Computed values

At the PBEsol level, CdZn2SSe2 [P3m1] (at 1 GPa) (remark: doubtful) shows a static dielectric constant of 10.0. According to PBE, KV$_2$O$_5$ [Pmmn, #59] has a largest spin moment on one atom of 0.611 μB. According to r2SCAN, AlInB2Sb4 [P-4m2] (-1% biaxial strain in the (110) plane) has a density of states within about 0.4 eV of the Fermi level of 0.090 states/eV per atom. At the PBE+D3(BJ) level, ordered AlTe$_{0.25}$Se$_{0.25}$S$_{0.5}$ [P3m1, #156] (ε$_{biax}$ = +0.5% in the (0001) plane) shows a lattice constant a of 3.743 Å, a lattice constant c of 16.10 Å, a density of 3.219 g/cm³, a mean distance to the nearest neighbour of 2.443 Å, a shortest distance from Al to its first shell of neighbours of 2.368 Å and a longest distance from Al to its first shell of neighbours of 2.598 Å. At the rSCAN level, Cu$_2$Cd$_3$P$_{10}$ [R3m, #160] shows a mean electron effective mass of 0.24 electron masses. According to PBEsol, W3Ag [R-3m] has a density of states within about 0.2 eV of the Fermi level of 0.575 states/eV per atom, a mean Fermi velocity of 4.760 10⁵ m/s, a Drude plasma energy (in the basal plane) of 5.375 eV, a resistivity times mean free path, ρλ (mean over directions) of 10.05 10⁻¹⁶ Ω m², a resistivity times mean free path, ρλ (in the basal plane) of 9.962 10⁻¹⁶ Ω m² and a resistivity times mean free path, ρλ (along c) of 10.23 10⁻¹⁶ Ω m². At the PBE level, HfW3Mo2N6 [P-3m1] (+2% biaxial strain in the (0001) plane) shows a density of states within about 0.4 eV of the Fermi level of 0.396 states/eV per atom. At the PBE level, InBPAs [P3m1] shows a formation energy of 0.14 eV per atom. At the LDA level, MnWCoNi [Fmmm, #69] shows a lattice constant a of 4.941 Å, a lattice constant b of 7.338 Å, a lattice constant c of 9.895 Å, a density of 13.20 g/cm³, a mean distance to the nearest neighbour of 2.412 Å and a shortest distance from W to its first shell of neighbours of 2.439 Å. At the r2SCAN+rVV10 level, ordered SrZr$_{0.5}$Hf$_{0.5}$O$_3$ [P4mm, #99] (remark: doubtful) shows a hole mass (harmonic mean over directions) of 1.320 m_e. At the LDA level, NiZnSb [F$\bar{4}$3m, #216] (uniaxial strain ε = +1% along [111]) shows a density of states within about 0.2 eV of the Fermi level of 0.374 states/eV per atom and a mean Fermi velocity of 8.407 10⁵ m/s. According to PBE+D3(BJ), As$_2$ScB$_3$N$_6$ [P3m1, #156] (external pressure of 8 GPa) has a lattice constant a of 2.669 Å, a lattice constant c of 19.31 Å, a density of 4.341 g/cm³, a mean distance to the nearest neighbour of 1.741 Å and a mean distance from the Sc site to its 3 nearest neighbours of 1.979 Å. According to vdW-DF-cx, Hg2PbP2 [P-4m2] has a formation energy of 0.29 eV per atom. Experimentally, unstrained C (graphite, P63/mmc) has a highest zone-centre phonon of 1588 cm⁻¹ (E1u infrared-active mode, infrared spectroscopy). At the LDA level, hexagonal graphite (C) (ε$_{biax}$ = -0.8% in the (0001) plane) (remark: without LO-TO splitting) shows a highest zone-center phonon frequency of 1659 cm⁻¹. At the PBE level, PbHfO$_2$S [P4/mmm, #123] (external pressure of 6 GPa) shows a volume of 16.9 Å³ per atom. At the PET-OMat-S (machine-learned potential) level, AgCuAl$_3$ [P3m1, #156] (ε$_{biax}$ = -1.6% in the (0001) plane) shows a volume of 16.2 Å³ per atom. At the RPBE level, ordered W$_{0.5}$Mo$_{0.5}$ [P4/mmm, #123] (with the lattice vectors of WRu) shows a lowest optical phonon at the zone centre (negative if imaginary) of 141.8 cm⁻¹. Experiment gives unstrained CdTe (F-43m) a static permittivity of 10.5 (single crystal, 293 K, chemically polished, infrared reflectivity). At the PBEsol level, zincblende CdTe [F$\bar{4}$3m, #216] (uniaxial strain ε = -0.5% along [111]) (remark: doubtful) shows a static dielectric constant of 12.4. At the PBE level, ordered In$_{0.25}$Ga$_{0.25}$Al$_{0.5}$N [P3m1, #156] (uniaxial strain ε = +2% along [0001]) shows a lattice constant a of 3.238 Å, a lattice constant c of 10.88 Å, a density of 4.952 g/cm³, a mean distance to the nearest neighbour of 1.956 Å, a shortest distance from Ga to its first shell of neighbours of 1.992 Å and a longest distance from Ga to its first shell of neighbours of 1.995 Å. Experimentally, unstrained VO2 (P42/mnm) has a volume of 9.77 Å³/atom (diffraction). At the PBEsol level, rutile VO2 [P42/mnm] (-2% uniaxial strain along [001]) shows a volume of 9.6 Å³ per atom. At the r2SCAN level, WZr2SnTe8 [Pm] (at 4 GPa) shows a density of states within about 0.4 eV of the Fermi level of 0.425 states/eV per atom. According to PBEsol, a free-standing 2D crystal of ordered Sn$_{0.5}$Ge$_{0.5}$O (remark: doubtful) has an electron affinity of 3.26 eV. At the PET-OMat-S (machine-learned potential) level, ordered Cd$_{0.625}$Hg$_{0.375}$S$_{0.875}$Se$_{0.125}$ [R3m, #160] shows an elastic constant C44 of 14.78 GPa, a Poisson's ratio (Hill average) of 0.348, a longitudinal speed of sound in a polycrystal of 3.586 km/s, a transverse speed of sound in a polycrystal of 1.730 km/s and an elastic Debye temperature of 193.2 K. At the PBE level, HfZr2Si3C6 [P31m] shows a formation energy of -0.05 eV per atom.